Simulation summary

* H4 Mg1 Ru1 Ti2 (space group #123): PBEsol E_form -0.43 eV/atom
* CaNiH3 (space group Pm-3m): r2SCAN unscreened plasma frequency ω_p from the r²SCAN functional 5.23 eV, ρ(300 K) for 8 nm × 8 nm wire from r2SCAN 5.9 μΩ-cm, r2SCAN electron-phonon resistivity at 77 K in the Ziman approximation 0.13 μΩ-cm, phonon-limited TCR at 300 K 0.80 % per K, Drude momentum relaxation time at T = 300 K calculated with r²SCAN 67.9 fs, ratio of the largest to the smallest principal resistivity calculated with r2SCAN 1
* O24 P5 Tl18 V1 (space group #143): r2SCAN+rVV10 pressure coefficient of the mean refractive index 87.19 10⁻³ per GPa, highest photoelastic stress coefficient 32.46 per TPa, highest AO figure of merit for longitudinal acoustic waves 268.7 10⁻¹⁵ s³/kg, maximum Brillouin figure of merit n⁷p²/(ρv) 2143.8 10⁻⁹ m² s/kg
* S2 Sb1 (space group #166): isotropic Eliashberg theory in PBEsol isotropic Migdal–Eliashberg critical temperature 13.2 K
* Hf1 Pt2 (space group #139): r2SCAN computed energy gap 0.00 eV
* Ca1 Cu1 H3 (space group #221): PBE density 3.74 g/cm³, energy relative to competing phases 44 meV per atom, cohesive energy E_c 2.74 eV/atom, electronic density of states at the Fermi level N(E_F) 0.04 per eV per atom
* La2 Ru3 Si5 (space group #72): a learned potential, quasi-harmonic to first order, on a structure that the potential relaxed and DFT didn't direction-averaged linear CTE at 300 K (MLIP) 8.2 ppm/°C, average linear CTE (300–1000 K, MLIP) 8.9 ppm/°C, Grüneisen parameter γ at 300 K (MLIP) 1.75, (∂P/∂T)_V at 300 K from a machine-learned interatomic potential 3.78 MPa/K, linear thermal expansion coefficient along the a axis at 300 K from a machine-learning potential 7.9 ppm/°C, α_b (300 K, MLIP) 3.5 ppm/°C
* Cl1 I3 Zn2 (space group #17): r2SCAN+rVV10 E_form -0.84 eV/atom
* KHgBi (space group R3m): r2SCAN+rVV10 E_form -0.31 eV/atom
* C1 Ge2 Sc2 Y2 (space group #139): PBEsol volume per atom 20.2 Å^3/atom
* Dy2CuAs2 (space group P63/mmc): r2SCAN E_form -1.36 eV/atom
* CaBe2As2 (space group P-3m1): r2SCAN+rVV10 density 3.95 g/cm³, cohesive energy E_c 3.99 eV/atom
* In(TeO3)F (space group P21/c): HSE06 computed energy gap 4.86 eV
* La4Ti3O12 (space group R-3): r2SCAN ion-clamped dielectric constant (r²SCAN) 5.50
* Nd3Te4 (space group I4/mmm): r2SCAN (remark: 4f moments left out) net spin moment 0.00 μ_B/atom
* Cs2I3(HF2) (space group C2/m): DD-r2SCANH with spin-orbit coupling computed energy gap 3.71 eV
* Br1 Cl2 K1 (space group #205): r2SCAN+rVV10 E_form -1.26 eV/atom
* Bi1 Li3 Se3 (space group #161): G0W0@r2SCAN (with r2SCAN's spin-orbit coupling added) computed lowest direct G₀W₀ quasiparticle gap including SOC 3.19 eV, computed G0W0+SOC direct–fundamental gap difference 0.26 eV
* Sr6Hg4Si (space group P4/mmm): r2SCAN net spin moment 0.00 μ_B/atom
* Lu2 Mg1 Ru1 (space group #123): r2SCAN net spin moment 0.00 μ_B/atom
* Ba1 Br2 Cl4 (space group #12): r2SCAN volume per atom 34.4 Å^3/atom
* Ag1 Cl6 Cs2 Sc1 (space group #225): r2SCAN+rVV10 with independent particles and HSE06's gap, where absorption reaches 1 per μm E(α = 1 μm⁻¹) 4.91 eV
* CaCdSi2O6 (space group C2/c): r2SCAN ion-clamped dielectric constant (r²SCAN) 3.04
* fluorite-type PtAl2 (space group Fm-3m): r2SCAN volume per atom 17.2 Å^3/atom; vs observed: volume 17.20 Å³/atom (diffraction)